Calculated properties

Al2SSe2 [Cm]; DD-RSH-CAM; computed Eg (direct) 2.795 eV
EuGe2-type barium silicide, ε_biax = -0.75% in the (11-20) plane; r²SCAN+SOC; density of states within about 0.2 eV of the Fermi energy 0.290 states/eV per atom; average Fermi velocity 5.687 10⁵ m/s; strain energy Es 1.027 meV/atom; average in-plane stress (tensile positive) -0.855 GPa
LaScP2 [P4/mmm]; hybrid DFT (HSE06) (remark: without LO-TO splitting); highest-frequency Γ mode without LO–TO splitting 322 cm⁻¹
tin(IV) oxide (SnO2) [P2_1]; HISS (remark: doubtful); computed Eg (direct) 5.165 eV [observed: SnO2 (tetragonal, P42/mnm): band gap = 3.54 eV (300 K)]
HfTiV4Mn6 [I4/mmm]; DFT-PBEsol; heat of formation -0.27 eV/atom
ScRh3B2 [P6/mmm], sheared by +4.5% between the [0001] and [1-100] axes; DFT-PBEsol (remark: without LO-TO splitting); highest-frequency Γ mode without LO–TO splitting 675 cm⁻¹
CsHS3 [P21]; PET-OMat-S (machine-learned potential) (remark: without LO-TO splitting); highest-frequency Γ mode without LO–TO splitting 1912 cm⁻¹
AgInSeS [I2_12_12_1]; PET-OMat-S (machine-learned potential); cell volume per atom 27.0 Å³ per atom
TlIn4IBr4 [Imm2]; hybrid DFT (HSE06); excess enthalpy over a mechanical mixture of Immm TlIn4I5 and Immm TlIn4Br5 3.908 meV/atom
Ir2Cu3Al3 [P-62m]; DFT-PBEsol (remark: without LO-TO splitting); highest-frequency Γ mode without LO–TO splitting 414 cm⁻¹
tetragonal perovskite lead(II) titanate, +1.5% uniaxial strain parallel to [110]; DFT (r2SCAN); cell length a 3.907 angstrom; D_calc 7.817 g/cm³; average nearest-neighbor distance 2.005 angstrom; shortest Pb nearest-neighbour distance 2.512 angstrom; first-shell Pb bond distance (max.) 2.824 angstrom [observed: unstrained PbTiO3 (P4mm): density = 7.9 g/cm³ (single crystal); unstrained PbTiO3 (tetragonal perovskite, P4mm): a = 3.904, c = 4.152 Å (300 K)]
Ca2PdAgP2 [P-6m2]; DFT-PBEsol (remark: without LO-TO splitting); highest-frequency Γ mode without LO–TO splitting 321 cm⁻¹